DFT results

Calculations on ZnSn3O4 (P4mm) (at 1.5 GPa) with PBE+D3(BJ)+U yield a mean atomic volume of 16.3 Å³/atom.

Calculations on rutile TiO2 (-1.2% biaxial strain in the (110) plane) with GFN1-xTB (tight binding) yield a mean atomic volume of 9.1 Å³/atom. In experiments on unstrained TiO2 (P42/mnm), the volume is 10.39 Å³/atom (300 K, diffraction).

Calculations on Pd2FeCo (Pmm2) with PBE yield a mean atomic volume of 13.6 Å³/atom.

With PET-OMAD-S (machine-learned potential), we obtain for Ga3N2Sb (I-4m2) a mean atomic volume of 16.2 Å³/atom.

With r2SCAN, we obtain for KAlSTe (Pmm2) a mean atomic volume of 32.2 Å³/atom.

Calculations on TiSiO4 (Cmmm) (+1.5% biaxial strain in the (001) plane) with PET-MAD-S 1.6 (machine-learned potential) yield a mean atomic volume of 9.3 Å³/atom.

With PBE, we obtain for NaLiTe2 (P63/mmc) (at 1.5 GPa) a mean atomic volume of 27.9 Å³/atom.

Calculations on WHfS3Te (P3m1) with r²SCAN+D3(BJ) yield a mean atomic volume of 21.8 Å³/atom.